formula; space group; case; measured; method; remark; result
AgCrTiS4; Imma; -; -; r²SCAN; -; volume per atom 19.2 Å³/atom
ZrNbO4; P-4m2; neutral vacant Zr site (Va_Zr), relative to the pure elements, supercell of 24 atoms; -; MACE-MPA-0 (machine-learned potential); -; formation enthalpy 4.88 eV
LiAg(10-10); P63/mmc; d_slab = 12.7 Å; -; PW91; -; electronic density of states near the Fermi level (within about 0.2 eV) 0.348 states/eV per atom
WMo2; Cmmm; -; -; LDA; -; "a-axis lattice constant 4.407 angstrom; lattice parameter b 13.22 angstrom; unit cell dimension c 3.114 angstrom; theoretical density 13.76 g/cm3; ⟨dNN⟩ 2.696 angstrom; shortest interatomic distance 2.696 angstrom"
ZrRuSi; P-62m; -; -; vdW-DF-C09; -; electronic density of states near the Fermi level (within about 0.4 eV) 0.479 states/eV per atom
W3S4Se2; -; Sb-for-Se substitution (Sb_Se) in a sheet, 25% Sb doping; -; PBEsol; -; "computed largest energy gap near the Fermi level 1.551 eV; computed highest occupied to lowest unoccupied eigenvalue gap 0.000 eV"
ordered NiGe0.5Si0.5(010); Pmn21; d_slab = 10.7 Å; -; PBE; -; electronic density of states near the Fermi level (within about 0.2 eV) 0.441 states/eV per atom
PbSn4SeTe4(110); I4mm; d_slab = 6.4 Å; -; r²SCAN; -; ionization potential (IP) 4.21 eV
Al2TeSe; R3m; sheet, 4 layers; -; r²SCAN+D3(BJ); doubtful; ionization potential (IP) 5.52 eV
scheelite hafnium germanate; -; -; volume 10.34 Å³/atom (diffraction); MACE-MPA-0 (machine-learned potential); -; volume per atom 10.6 Å³/atom
ordered Sn0.75Si0.25; P-4m2; -; -; PBEsol; -; volume per atom 31.2 Å³/atom
ordered Mg0.5Cd0.5Cl2; C2/m; -; -; PBE+D3(BJ); -; volume per atom 23.5 Å³/atom
PdTiMoS6; Cm; As-for-S substitution (As_S) (site 4 of 6), sublattice concentration 1/18; -; r²SCAN+D3(BJ)+SOC; -; electronic density of states near the Fermi level (within about 0.4 eV) 0.242 states/eV per atom
Ni2GeNb(100); Pmmn; d_slab = 6.0 Å; -; PBEsol; -; electronic density of states near the Fermi level (within about 0.2 eV) 0.974 states/eV per atom
ordered In0.5Ga0.5Sb(100); Pmn21; d_slab = 8.9 Å; -; PBE; -; ionization potential (IP) 4.77 eV
HfZrCN; P3m1; -; -; PBEsol; -; "a-axis lattice constant 3.187 angstrom; unit cell dimension c 5.483 angstrom; theoretical density 10.19 g/cm3; ⟨dNN⟩ 2.283 angstrom; shortest interatomic distance 2.278 angstrom"
ScInAlN3; P3m1; -; -; PBEsol; -; "minimum optical phonon frequency ω_min at the Γ point (imaginary modes negative) 131.9 cm⁻¹; average high-frequency dielectric constant 8.224; direction-averaged n(0) 2.868; birefringence n∥ − n⊥ relative to the optic axis -0.004"
WTe2; Pmn21; -; -; r²SCAN+D3(BJ); -; volume per atom 26.1 Å³/atom
YScAl2N4; Cmmm; -; -; MACE-MPA-0 (machine-learned potential); -; heat of formation -1.22 eV atom⁻¹
Ti2BC(100); P21/m; d_slab = 4.4 Å; -; PBE; -; electronic density of states near the Fermi level (within about 0.2 eV) 0.520 states/eV per atom
cubic barium metastannate; -; Sr-for-Ba substitution (Sr_Ba), sublattice concentration 1/8; undoped BaSnO3 (perovskite, Pm-3m): band gap 3.1 eV; HSE06@PBE; -; "computed largest energy gap near the Fermi level 2.587 eV; computed highest occupied to lowest unoccupied eigenvalue gap 2.587 eV"
ThTl3; -; (111) surface slab, thickness ~11 Å, Lu replacing the outermost Th atoms; -; LDA; -; computed band gap 0.00 eV
LaY3N4; Cmmm; neutral vacant La site (Va_La), calculated in a cell of 32 atoms; -; PBEsol; -; "computed largest energy gap near the Fermi level 0.626 eV; computed highest occupied to lowest unoccupied eigenvalue gap 0.000 eV"
Ge2Sn3SiN8; Cm; -; -; HSE06; doubtful: it includes the strain energy of another functional's geometry; ΔE_mix vs. R3m GeSi2N4 and R3m GeSn2N4 62.26 meV per atom